First-principles data

| crystal | symmetry | system | theory | remark | result | experimental value |
|---|---|---|---|---|---|---|
| brownmillerite-type In2O5Sr2 | - | under biaxial strain of +0.8% in the (100) plane | PBEsol | - | average volume per atom 15.6 Å³ per atom | unstrained In2O5Sr2 (Ima2): volume 15.46 Å³/atom (diffraction) |
| CaCl6Mn | R-3, rhombohedral | - | PBEsol | - | second-order elastic constant C33 49.22 GPa; second-order elastic constant C44 19.84 GPa; largest local spin magnetic moment μ_spin 2.785 μB; Poisson's ratio (Hill) 0.278; speed of sound (longitudinal, polycrystalline) 3.949 km/s; transverse elastic wave velocity in the polycrystal 2.191 km/s | - |
| N3TiVZr | P3m1, trigonal | - | PBEsol | - | density of states N(E) averaged over approximately E_F ± 0.2 eV 0.515 states/eV per atom | - |
| AlKTe2 | P42/m, tetragonal | under biaxial strain of +1.5% in the (001) plane | r2SCAN | - | calculated band-gap energy 2.31 eV | - |
| BaCuZn2 | Cmcm, orthorhombic | under biaxial strain of +1% in the (100) plane | r2SCAN | - | average volume per atom 23.0 Å³ per atom | - |
| Mg3Se2Sn3Te4 | C2/m, monoclinic | - | PBEsol | - | formation energy per atom -0.61 eV/atom | - |
| wurtzite InN | P63mc | - | PET-OMat-S+D3(BJ) (machine-learned potential) | - | wavenumber of the lowest-lying optical phonon at the Brillouin zone centre (negative if imaginary) 90.72 cm⁻¹ | - |
| FePd8 | I4/mmm | - | EAM (force field) | without LO-TO splitting | highest optical phonon frequency at Γ 202 cm⁻¹ | - |
| TaIrCo4 | F-43m | - | PBEsol | - | net spin moment 0.86 μ_B/atom | - |
| AlMnNiPt | F-43m, cubic | external pressure of 4 GPa | PBEsol | - | density of states N(E) averaged over approximately E_F ± 0.2 eV 0.595 states/eV per atom; average band velocity magnitude at E_F 4.794 10⁵ m/s; near-E_F spin polarization -29.52 %; largest local spin magnetic moment μ_spin 3.468 μB | - |
| S3Se3TiZr2 | R3, rhombohedral | +1% uniaxial deformation along [11-20] | HSE06+D3 | - | calculated band-gap energy 0.95 eV | - |
| CuGd2O4 | I4/mmm, tetragonal | -2.4% uniaxial deformation along [100] | HSE03 | - | calculated band-gap energy 0.00 eV | unstrained CuGd2O4 (I4/mmm): band gap 1.41 eV (powder, diffuse reflectance) |
| CdHg3Te4 | I-42m | +2% biaxial strain in the (100) plane | vdW-DF3-opt1 | - | average volume per atom 35.5 Å³ per atom | - |
| C8Si6TaV | Pm, monoclinic | -3% uniaxial deformation along [100] | r2SCAN | - | a-axis lattice constant 5.227 Å; lattice constant b 3.139 Å; lattice parameter c 10.68 Å; ρ_calc 4.785 g/cm3; mean nearest-neighbour distance 1.881 Å; shortest center-to-vertex distance in the Ta coordination polyhedron 2.038 Å | - |
| MgVI4 | P2/m | - | r2SCAN+D3(BJ) | - | isotropic shear modulus μ (Hill approximation) 11.43 GPa; aggregate Young's modulus Y (VRH) 28.57 GPa; largest local spin magnetic moment μ_spin 2.663 μB; Poisson's ratio (Hill) 0.250 | - |
| Ge3MoW4 | I4/mcm, tetragonal | - | PBEsol | - | second-order elastic constant C33 383.9 GPa; second-order elastic constant C44 90.07 GPa; Poisson's ratio (Hill) 0.320; speed of sound (longitudinal, polycrystalline) 5.188 km/s; transverse elastic wave velocity in the polycrystal 2.668 km/s; Debye temperature derived from elastic moduli 361.5 K | - |
| C22H8NiO6S12 | P21/c, monoclinic | - | HSE06+D3(BJ) | - | calculated band-gap energy 0.83 eV | - |
| Ag3F7Fe | Cmmm, orthorhombic | shear strain of +3.6% between the [100] and [001] directions | WC | - | net spin moment 0.36 μ_B/atom | - |
| L12 GeNi3 | Pm-3m, cubic | - | SevenNet-l3i5 (machine-learned potential) | - | speed of sound (longitudinal, polycrystalline) 5.545 km/s; transverse elastic wave velocity in the polycrystal 2.756 km/s; Debye temperature derived from elastic moduli 409.8 K | - |
| Ag | Im-3m, cubic | +2.4% uniaxial deformation along [001] | MACE-MPA-0 (machine-learned potential) | - | strain energy per atom -0.304 meV atom⁻¹; axial stress under uniaxial loading (tensile positive) -0.265 GPa | - |
| B2FeIrSc | I-4m2, tetragonal | - | HSE06 | - | calculated band-gap energy 0.00 eV | - |
| Al2B4As3PSb2 | Cm | +1.5% uniaxial strain along [010] | PBEsol | - | average electron effective mass 0.31 m₀ | - |
| AgO6Ra2Re | Fm-3m, cubic | - | PET-MAD-S 1.6 (machine-learned potential) | - | B_0 80 GPa | - |
| C20H16Cl4Cu4P4 | P-1 | - | r2SCAN+D3(BJ) | - | formation energy per atom -0.09 eV/atom | - |